According to PBEsol, thortveitite-type Mn2As2O7 (spin-polarized, FM) has a maximum local spin moment of 4.356 μ_B. At the MACE-MPA-0+D3(BJ) (machine-learned potential) level, ScSb3Se4TeS (space group #6) (P = 1.5 GPa) shows a V/N of 25 Å³/atom. At the GFN1-xTB (tight binding) level, the tungsten molybdenum selenide WMoSe4 (space group #187) (ordering with P-6m2 symmetry, 0% of pairs unlike) (remark: doubtful: it relaxed to a cell whose proportions differ from the given one's by over 8%) shows a computed bandgap of 1.1 eV. Experiment gives Mo0.5W0.5Se2 (monolayer, P63/mmc) an optical gap of 1.57 eV (monolayer, 300 K, photoluminescence). At the PBEsol level, Hf2CoCu3Al2 (space group P3m1) (-1.6% uniaxial strain along [11-20]) shows a density of states within about 0.2 eV of the Fermi energy of 0.526 states/eV per atom, an E_strained − E_unstrained of 2.428 meV atom⁻¹ and a uniaxial stress σ (positive in tension) of -3.297 GPa. According to PBEsol, InSbF6 (space group #12) (remark: doubtful) has an electron band mass of 0.54 m₀. According to revPBE0, In2Al4As3P3 (space group #156) ((0001) in-plane biaxial strain of +1.5%, no out-of-plane cell relaxation) has a computed Eg (direct) of 2.511 eV. At the HSEsol level, SiGe3 (space group P3m1) (-1.5% biaxial strain in the (0001) plane) shows a computed Eg (direct) of 0.981 eV. At the AM05 level, Mg2Cd3S4Se (space group I-4m2) shows a V/N of 25 Å³/atom.